Simulation summary

Formula	Space group	Case	Method	Result	expt.
Al₃CdGaO₈Zn	P1̄	-	HSE06 hybrid DFT	cell volume per atom 10 Å3/atom	-
Cu4SSeTe2	P3m1	+3% biaxial strain in the (10-10) plane, other dimensions held	r2SCAN meta-GGA	lowest optical phonon frequency at Γ (imaginary shown as negative) 37.66 cm-1	-
zinc-blende boron phosphide	F4̄3m	+1.5% [110]/[001] shear strain	mBEEF	calculated VBM–CBM gap 1.5 eV	unstrained BP (F-43m): band gap 2.1 eV
CdMg₂Te₄Zn	P4̄m2	-	DFT (PBEsol)	CBM effective mass 0.12 mₑ	-
H₄PdRb₂	P4₂/mnm	-	optB86b-vdW	cell volume per atom 20 Å3/atom	volume 20.60 Å³/atom (diffraction)
AlMgSn₂Y	P3m1	-	HSE06 hybrid DFT	cell volume per atom 26 Å3/atom	-
LaPtSb	P3m1	-	HSE06 hybrid DFT	calculated VBM–CBM gap 0.0 eV	-
Nb2Co3Cu	R-3m	-	DFT (PBEsol)	D(E) averaged from about 0.2 eV below to about 0.2 eV above EF 1.350 states/eV per atom; VRH shear modulus G 110.3 GPa; E_Hill 287.2 GPa; elastic modulus C11 412.3 GPa; elastic modulus C12 157.6 GPa; elastic modulus C13 157.4 GPa	-